Simulation summary

We ran rev-vdW-DF2 on TiPtSe2Te2 (space group P-3m1) (under 2 GPa pressure) and found that its average volume per atom is 23.1 A^3/atom.

We ran rev-vdW-DF2 on PtSn4 (space group Ccce) (biaxial ε∥ = +1.5%, (001) plane) (remark: doubtful) and found that its average DOS within approximately ±0.2 eV of the Fermi level is 0.379 states/eV per atom and its E_strain is 3.609 meV atom⁻¹.

We ran PBE+U on Li3Co4BiO8 (space group C2/m) and found that its average volume per atom is 10.2 A^3/atom.

When 2H-AgGaO2 (space group P6_3/mmc) is calculated with GGA-PBEsol, the structural energy difference relative to the I-42d form is -125.5 meV atom⁻¹.

When ZrTiSi2 (space group Pmmm) is calculated with PW91, the average DOS within approximately ±0.2 eV of the Fermi level is 0.513 states/eV per atom and the mean Fermi velocity ⟨vF⟩ is 4.492 10⁵ m/s.

We ran PET-OMAD-S (machine-learned potential) on omega-phase Ti (remark: without LO-TO splitting) and found that its top zone-centre optical mode is 205 cm-1.

We ran r²SCAN on TiSi (space group Cmmm) and found that its average volume per atom is 14.4 A^3/atom.

We ran GGA-PBE on KLaRu2O6 (space group P4/mmm) (+2.4% [001] uniaxial strain) (remark: doubtful) and found that its magnetic moment is 0.25 μB per atom.

When a two-dimensional crystal of WTiMoS6 (in-plane uniaxial ε = +1%, ⊥ shortest lattice translation, other dimensions kept constant) is calculated with PW91, the electron affinity is 5.93 eV.

When rock-salt NbN is calculated with MACE-MPA-0 (machine-learned potential), the speed of sound (longitudinal, polycrystalline) is 7.220 km/s, the isotropic aggregate VS is 2.813 km/s and the Debye characteristic temperature from elastic data is 426.6 K. As measured, it has a Debye temperature of 363 K (calorimetric, heat capacity). As measured, NbN (hexagonal epsilon-NbN, P63/mmc) has a longitudinal speed of sound of 8.77 km/s (ceramic, 300 K, ultrasonic interferometry) and a transverse speed of sound of 4.91 km/s (ceramic, 300 K, ultrasonic interferometry).

When HgZnS2 (space group Cm) (-0.8% biaxial strain in the (001) plane) is calculated with GGA-PBEsol, the effective mass of electrons is 0.06 m_e.

When Ti3W3Al2C4 (space group P-3m1) is calculated with GGA-PBE, the formation energy from the elements is -0.51 eV per atom.

We ran GGA-PBEsol on ScSn3Si4 (space group Pm-3m) (-0.75% biaxial strain in the (001) plane) and found that its average DOS within approximately ±0.2 eV of the Fermi level is 0.587 states/eV per atom, its E_strain is 1.367 meV atom⁻¹ and its average in-plane stress (tensile positive) is -1.397 GPa.

When ordered Al0.5Ga1.5O3 (space group Pm) is calculated with LAK (remark: doubtful: it includes the strain energy of another functional's geometry), the formation energy from the elements is -2.35 eV per atom.

When Ruddlesden-Popper Ba2SnO4 (space group I4/mmm) (biaxial ε∥ = +1.5%, (110) plane) is calculated with GGA-PBEsol, the E_strain is 4.404 meV atom⁻¹ and the average in-plane stress (tensile positive) is 3.012 GPa.

We ran PW91 on a two-dimensional crystal of GeSb2Te4 (remark: doubtful) and found that its ionization energy is 4.56 eV.

When TbCo6Ge6 (space group P6/mmm) is calculated with GGA-PBE, the formation energy from the elements is -0.34 eV per atom.

When GaAlB2N4 (space group Amm2) (-1% [100] uniaxial strain) is calculated with GGA-PBEsol, the average volume per atom is 8.2 A^3/atom.

When monoclinic CoSb2 (biaxial ε∥ = +3%, (001) plane) is calculated with PET-OMat-S (machine-learned potential), the average volume per atom is 21.2 A^3/atom.

We ran optB88-vdW on LiNb2O5 (space group Cmmm) (uniaxial ε_[010] = +2.25%, ε⊥ = 0) and found that its average DOS within approximately ±0.2 eV of the Fermi level is 0.233 states/eV per atom, its E_strain is 5.804 meV atom⁻¹ and its stress along the uniaxial loading direction (positive for tension) is 6.030 GPa.

We ran PET-OMat-S (machine-learned potential) on ordered Ta0.5Nb0.5C (space group P-6) and found that its formation energy from the elements is -0.18 eV per atom.

We ran HSEsol on a sheet of TiSSe (remark: doubtful: this k-mesh is coarse for a metal) and found that its WF is 5.29 eV.

We ran GGA-PBE on ordered AlP0.5As0.5 (space group R3m) (biaxial ε∥ = -1%, (0001) plane) and found that its average volume per atom is 21.8 A^3/atom.

When a two-dimensional crystal of ordered W0.5Mo0.5O3 is calculated with HSE, the calculated direct band gap is 1.885 eV.